Computed values

revPBE+D3 gives orthorhombic AgTe [Pnma] a calculated Eg of 0.18 eV. Measurements on it find a band gap of 0.73 eV (orthorhombic).
r2SCAN0 predicts that ScCo2 [Fd-3m] has a m_spin(Sc) of 0.53 Bohr magnetons and a m_spin(Co) of 2.10 Bohr magnetons.
DFT (PBEsol) predicts that monoclinic Ga₂S₃ has a lattice parameter along the a axis of 11.122 Å, a unit cell dimension b of 6.392 Å, a lattice constant c of 7.004 Å and an interaxial angle β of 121.01 degrees. In experiments on it, a = 11.127, b = 6.412, c = 7.038 Å (monoclinic alpha'-Ga2S3, 300 K, powder XRD, on the paper's own axes).
optB88-vdW predicts that tetragonal La₃Si₂ [P4/mbm] has an atomic volume of 27.9 Å³/atom.
vdW-DF3-opt2 gives cubic EuB₆ [Pm3̄m] a magnetic moment per atom of 0.97 μ_B/atom. When it is measured, the saturation moment per atom is 1 μB (cubic hexaboride).
PBE0 gives monoclinic TaNi₃ an atomic volume of 11.9 Å³/atom. In experiments on TaNi3 (Pmmn), the volume is 12.34 Å³/atom (diffraction).
optB86b-vdW gives 1T-HfTe2 [P-3m1] a longitudinal sound velocity of 2.66 km/s, a speed of sound (shear) of 1.63 km/s and a characteristic Debye temperature Θ of 169 K.
DFT (PBE) predicts that H-phase Ti₂CS has a bulk modulus K of 180 GPa. Experiment gives it a bulk modulus of 145 GPa (sound velocities).
PET-OMATPES (a learned potential that was trained on r2SCAN), at its own relaxed structure and not DFT's gives cubic Laves phase YRh₂ an atomic volume of 17.6 Å³/atom. Measurements on it find a volume of 17.49 Å³/atom (diffraction).
r2SCAN+rVV10 predicts that orthorhombic V₂C has a binding energy per atom relative to free atoms of 6.44 eV/atom.
r2SCAN+rVV10 with independent particles and HSE06's gap, where absorption reaches 1 per μm predicts that yellow-phase CsSnI3 [Pnma] (on the r2SCAN+rVV10 structure) (remark: by direct transitions alone, 0.11 eV above the indirect gap) has a calculated optical gap of 2.79 eV.
BLYP predicts that MnWO4 [P2/c] has a bulk modulus K of 109 GPa. In experiments on it, the bulk modulus is 131 GPa (single crystal, high-pressure single-crystal diffraction of Macavei and Schulz).